DFT results

Q: What does r2SCAN+rVV10 give for BrCa2Cl4Rb (I4/mcm)?
A: The total magnetic moment per atom is 0.00 μ_B/atom.

Q: What does hybrid DFT (HSE06) give for LiNbNi2Sb2 (I-42d)?
A: The computed bandgap energy is 0.63 eV.

Task: estimate the DFT (r2SCAN) result for Sc2PtSn (Fm-3m).
Answer: ΔEf -0.88 eV/atom

Task: estimate the DFT (r2SCAN) result for Eu4F4Se3 (Amm2).
Answer: V/N 20.7 Å³/atom

Q: What does HSEsol give for RbSnCl3 (R3c)?
A: The V/N is 33.1 Å³/atom.

Task: estimate the G₀W₀@r2SCAN result for KP4N7 (Pnma).
Answer: computed direct–fundamental quasiparticle gap difference (G₀W₀, electron–hole interaction neglected) 0.04 eV

Task: estimate the DFT (r2SCAN) result for GeLiLu (P6_3mc).
Answer: computed bandgap energy 0.00 eV

Q: What does r2SCAN+rVV10 give for GeI2Sb (P-3m1)?
A: The computed bandgap energy is 0.41 eV.

Q: What does r2SCAN+U give for potassium hexafluorovanadate(V) (KVF6) (R-3)?
A: The V/N is 13.9 Å³/atom.

Task: estimate the r2SCAN+rVV10 result for iron(III) oxyfluoride (FeOF) (Pmmn).
Answer: ΔEf -2.06 eV/atom

Q: What does DFT (r2SCAN) give for As3Mn4Ni4Sn (Pm)?
A: The D_calc is 7.65 g/cm3, the cohesive energy of the solid is 3.93 eV/atom and the DOS at the Fermi level is 0.28 per eV per atom.

Q: What does DFT (r2SCAN) give for hexavanadium tridecaoxide (V6O13) (Cm)?
A: The V/N is 11.6 Å³/atom.
Measurements on V6O13 (Pc) find a volume of 11.54 Å³/atom (95 K, diffraction).

Q: What does hybrid DFT (HSE06) give for CuLu2PS2 (C2)?
A: The computed bandgap energy is 0.81 eV.

Task: estimate the DFT (r2SCAN) result for Pt2TlY (Pmma).
Answer: ΔEf -0.82 eV/atom

Task: estimate the DFT (r2SCAN) result for Cl6LiMoRb2 (P-6m2).
Answer: ΔEf -1.82 eV/atom

Q: What does DFT (r2SCAN) give for BOs2Si (Pnma)?
A: The ΔEf is -0.18 eV/atom.

Q: What does DFT (r2SCAN) give for CoSSeZn (I2_12_12_1)?
A: The max. AM spin splitting is 0.19 eV, the mean altermagnetic spin-splitting energy ⟨ΔE⟩ is 0.058 eV and the E(lowest non-altermagnetic order) − E(lowest altermagnetic order) is 15.8 meV per magnetic atom.

Task: estimate the r2SCAN+rVV10 result for CuIO2Rb3 (Fmmm).
Answer: computed smallest direct gap 0.50 eV

Task: estimate the r2SCAN+rVV10 result for C4Na3Pt2Rb (P2_1/m).
Answer: D_calc 5.03 g/cm3, energy relative to the most stable decomposition products 53 meV/atom and cohesive energy of the solid 4.82 eV/atom

Q: What does r2SCAN, quasi-harmonic to first order give for F6Ni2Zn (P4_2/mnm)?
A: The αV/3 at room temperature (r2SCAN) is 7.5 ×10⁻⁶ K⁻¹, the r²SCAN mean coefficient of linear thermal expansion (CLTE) between 300 and 1000 K is 9.1 ×10⁻⁶ K⁻¹ and the r2SCAN-calculated mean Grüneisen constant at room temperature is 0.86.

Q: What does DFT-PBE give for Fe4HfSi2 (P4_2/mnm)?
A: The ΔEf is -0.50 eV/atom.

Q: What does DFT (r2SCAN) give for Pt2Sn3Sb3 (R-3)?
A: The shear modulus is 40 GPa and the elastic modulus is 104 GPa.

Task: estimate the DFT (r2SCAN) result for antiperovskite InNSc3 (Pm-3m).
Answer: B0 113 GPa

Task: estimate the PBEsol+DMFT at 600 K result for CdI2-type vanadium(II) iodide.
Answer: magnetic-ion share of the DOS at whichever edge of that gap has the smaller share 82 %